First-principles data

Compound  Space group  Theory  Remark  Result  experiment
orthorhombic Li4TiO4  Cmcm, orthorhombic  HSE06  -  calculated E_gap 6.46 eV  -
ZnTaO4  P-1  HSE06  -  calculated E_gap 4.39 eV  -
triclinic InP3O9  P-1, triclinic  HSE06  -  volume per atom 15.6 Å3/atom  InP3O9 (Cc): volume = 13.12 Å³/atom (diffraction)
orthorhombic BaSiO3  -  HSE06  -  calculated direct band gap 6.48 eV; calculated band gap including spin-orbit coupling 6.34 eV; density 4.38 g/cc; decomposition energy ΔE_d (compound minus competing phases) 23 meV/atom  density = 4.44 g/cm³
triclinic Sb2OS2(30-2) slab  P-1, triclinic  r2SCAN+rVV10  -  surface energy σ 0.30 J/m2  -
LiSc(SeO4)2  I-4  r2SCAN  -  calculated E_gap 3.95 eV  -
cubic HfRh3B(310) slab  Pm-3m, cubic  r2SCAN+rVV10  -  E_vac − E_F 4.57 eV  -
cubic Ho3Pd8Sb4  Fm-3m, cubic  HSE06  4f levels left out  calculated E_gap 0.00 eV  -
rhombohedral Fe2Co2Al  R-3m, rhombohedral  r2SCAN  -  density 7.36 g/cc; decomposition energy ΔE_d (compound minus competing phases) 41 meV/atom; atomisation energy per atom 4.75 eV/atom; DOS(E_F) 0.41 per eV per atom  -
tetragonal ordered Ta2Se0.5S0.5  P4mm, tetragonal  r2SCAN+D4  -  density 12.78 g/cc; decomposition energy ΔE_d (compound minus competing phases) 33 meV/atom; DOS(E_F) 0.59 per eV per atom  -
rhombohedral TaSe  R-3m, rhombohedral  r2SCAN  -  E_form -0.69 eV/atom  -
orthorhombic Co2RuSn3  Pmma, orthorhombic  r2SCAN  -  E_form 0.02 eV/atom  -
Sr2Zn3Ge  Fmmm  r2SCAN+rVV10  -  E_form -0.40 eV/atom  -
CaTi2O4-type MgAl2O4  -  r2SCAN  -  magnetization M 0.00 μ_B/atom  -
orthorhombic Y3Ge5  -  r2SCAN  -  specific surface energy of the easiest face in its most favourable termination 0.79 J/m2; Φ (lowest-energy face, lowest-energy termination) 3.97 eV  -
hexagonal La12Ni23Rh36Be  P-6m2, hexagonal  PBEsol  -  volume per atom 15.6 Å3/atom  -